Simulation summary

Crystal, Space group, Case, Theory, Remark, Theoretical band gap [eV], experiment
InGa5As5Sb, "P3m1, no. 156", -, HSE06, -, 0.2, -
BaZnSi3, "I-4m2, no. 119", -, HSE06, -, 0.0, -
Ca4MgTe5, "Immm, no. 71", "+2% equibiaxial strain in (001), other strain components zero", HISS, -, 2.8, -
Ti4HfC4, "I4/m, no. 87", -, r2SCAN, -, 0.0, -
BaSrCu2Ga2, P-3m1, on the lattice of BaSrPd2Ga2, r²SCAN+SOC, -, 0.0, -
HfTiSn2S4Se4, "P1, no. 1", -, r²SCAN+D3(BJ), -, 0.0, -
CdMgO2, P4/mmm, -, MS2, -, 0.5, -
Ti4Ta3VMn2, "Amm2, no. 38", -, HSE06, doubtful: it relaxed to a cell whose proportions differ from the given one's by over 8%, 0.0, -
corundum-type V2O3, "R-3c, no. 167", -3.6% (10-10) biaxial strain, HSEsol, doubtful, 1.0, "unstrained V2O3 (phase not stated): band gap 0.6 eV (approximate, insulating phase below about 150 K)"
Ir4P4Te3S, "R3, no. 146", "+3% equibiaxial strain in (0001), other strain components zero", HSE06, -, 1.6, -
Na2AgInSe2, "P-6m2, no. 187", -, TM, -, 0.0, -
Nb2Ag, I4/mcm, on the lattice of Nb2Pd, HSE06, -, 0.0, -
zinc blende CdTe, -, +2% (110) biaxial strain, DD-RSH-CAM, -, 1.5, "unstrained CdTe (zincblende, F-43m): band gap 1.43 eV (298 K)"
SrPd2P4, "I4/mmm, no. 139", -, rSCAN, -, 0.0, -
YSF, "P-6m2, no. 187", -, DD-RSH-CAM+SOC, -, 3.3, -
InAl2P2Sb, "I-4m2, no. 119", -, GW (G₀W₀@PBE), -, 1.6, -
IrNi2Ag, R-3m, -, LDA, -, 0.0, -
Sc2TiN2, "R-3m, no. 166", with the lattice vectors of Sc2ZrN2, HSE03+SOC, -, 0.0, -
CsRb2KH4, "P4/mmm, no. 123", -4.5% (001) biaxial strain, HSE06, -, 3.1, -
Fr2CdTe2, "Ibam, no. 72", -, TPSSh, -, 2.4, -
NaAsSe2, "R-3m, no. 166", -, r2SCAN, -, 1.0, "NaAsSe2 (Pc): band gap 1.75 eV (powder, optical absorption edge)"
InAlN2, "R-3m, no. 166", under 7.5 GPa, DD-PBE0, -, 3.3, "Al0.5In0.5N (alloy, wurtzite, P63mc): optical gap 2.56 eV (film, sputtered on sapphire, degenerate n-type 10^20-10^21 cm-3, Burstein-Moss shifted)"
FePt3, "P4/mmm, no. 123", -, HSE06, -, 0.0, -
Mg2Sc2Cu4B, "I4/mmm, no. 139", -, r2SCAN, -, 0.0, -